First-principles data

2H-SnS2 (P-3m1), +4.5% shear strain between [11-20] and [1-100]; HSE06+D3(BJ); calculated Eg (direct): 2.733 eV; vs measured: unstrained SnS2 (P-3m1): smallest direct gap 2.88 eV (optical measurement)